Computed values

| compound | symmetry | system | functional | remark | theoretical band gap [eV] | measured |
|---|---|---|---|---|---|---|
| ε-InSe | P-6m2 | - | HSE06@PBE | - | 0.9 | band gap = 1.31 eV (4 K, near-band-edge photoluminescence peak) |
| indium(III) phosphide (InP) | - | (1 1 0) surface, 16.6 Å slab | HSE06@PBE | - | 1.7 | bulk InP (F-43m): band gap = 1.35 eV (300 K) |
| hexagonal gallium(II) sulfide (GaS) | P$\bar{6}$m2 | 2D slab, N = 3 layers | LDA | - | 1.7 | GaS (2H hexagonal, P63/mmc): band gap = 2.7 eV (few layers, 5 layers, spectroscopic imaging ellipsometry) |
| Sn4S5Se3 | R3m | - | rVV10 | - | 0.5 | SnS1.25Se0.75 (alloy, P-3m1): optical gap = 1.71 eV (300 K, piezoreflectance) |
| monoclinic ZrTi$_{2}$SnS$_{8}$ | Pm | - | PBE+D3(BJ) | - | 0.0 | - |
| β-Zr$_{2}$N$_{2}$S(11$\bar{2}$0) surface | - | 7.1 Å slab | r2SCAN | - | 2.0 | Zr2N2S (P63/mmc): optical gap = 2.9 eV (film, nanostructure, 99 nm, ellipsometry) |
| VFe | - | (110) film, about 10 Å thick, with Ti for the outermost V | PBEsol | - | 0.0 | - |
| orthorhombic Pd$_{2}$Ni$_{3}$ | Immm | - | PBEsol | - | 0.0 | - |
| K | Im-3m | (110) surface, 11.1 Å film | vdW-DF2 | - | 0.0 | bulk K (Im-3m): band gap = 0 eV (a metal, no gap) |
| SnGeO4 | Cmmm | - | PBEsol | - | 1.0 | - |
| monoclinic platinum diarsenide (PtAs$_{2}$) | C2/m | (0 0 1) surface, 16.6 Å slab | PBEsol | - | 0.0 | bulk PtAs2 (Pa-3): band gap = 0.8 eV (polycrystal, thermal gap, approximate, sintered sample, from 700-1000 K data, resistivity vs temperature) |
| monoclinic SnSi$_{3}$O$_{8}$ | C2/m | - | PBE0@PBE | - | 6.2 | - |
| Si2GeO6 | C222 | - | PBE | - | 4.7 | - |
| rhombohedral Li$_{2}$NbBiO$_{6}$ | R3 | - | PBE | - | 1.5 | - |
| α-bismuth triselenide | - | - | HSE06 | - | 0.6 | band gap = 0.27 eV (tetradymite, 298 K) |
| CdI2-type titanium ditelluride | - | 2D slab, N = 2 layers | PBE | - | 0.0 | bulk TiTe2 (P-3m1): band gap = 0 eV (metallic, no gap) |
| monoclinic Bi$_{4}$S$_{3}$Se$_{3}$ | C2/m | - | PBE0@PBE | - | 1.3 | - |
| orthorhombic PtPdSi$_{2}$(0 1 0) surface | Pmc2$_{1}$ | 18.2 Å slab | vdW-DF-cx | - | 0.0 | - |
| ferroelectric LiNbO3 | R3c | (11-20) surface, 10.4 Å film | HSE06@PBE | - | 5.0 | bulk LiNbO3 (trigonal, R3c): band gap = 4.0 eV |
| monoclinic CaMgC$_{4}$ | Cm | - | LAK | - | 2.7 | - |
| rhombohedral Os$_{4}$GeSn$_{3}$ | R3 | - | PBEsol | doubtful: the gap is so narrow that the bands may be crossed or inverted | 0.1 | - |
| monoclinic AlIn$_{2}$GaN$_{4}$ | Pm | - | HSE03 | - | 1.4 | - |
| monoclinic PbSnS$_{2}$(1 0 0) surface | C2/m | 20.6 Å slab | HSE06 | - | 0.9 | bulk PbSnS2 (Pnma): optical gap = 1.05 eV |
| cubic Ta$_{6}$SnPb | Pm$\bar{3}$ | - | WC | - | 0.0 | - |
| SiO2 | - | (001) film, about 7 Å thick | PBE+D3 | - | 3.6 | - |
| tetragonal hafnium orthosilicate (HfSiO$_{4}$) | I4$_{1}$/amd | - | HSE06 | - | 7.2 | HfSiO4 (amorphous): band gap = 6.0 eV |
| orthorhombic tantalum(V) oxide (Ta$_{2}$O$_{5}$) | Cmmm | (1 1 0) surface, 11.0 Å slab | r2SCAN | - | 2.9 | bulk Ta2O5 (phase not stated): band gap = 4.2 eV (300 K) |
| tetragonal Sc$_{2}$GaN$_{3}$(0 0 1) surface | I4/mmm | 6.6 Å slab | r2SCAN | - | 1.4 | - |
| chalcopyrite AgGaS2 | I-42d | - | HSE06@PBE | - | 2.1 | band gap = 2.76 eV (chalcopyrite) |
| monoclinic Ge$_{2}$BiSb$_{3}$Te$_{8}$ | Cm | - | PBEsol | - | 0.2 | - |
| rutile hafnium dioxide(0 0 1) surface | P4$_{2}$/mnm | 4.8 Å slab | HSE06@PBE | - | 4.1 | bulk HfO2 (phase not stated): band gap = 5.68 eV (approximate value) |
| monoclinic HfSSe | Cm | 2D slab, 1 layer thick | LDA | - | 0.6 | - |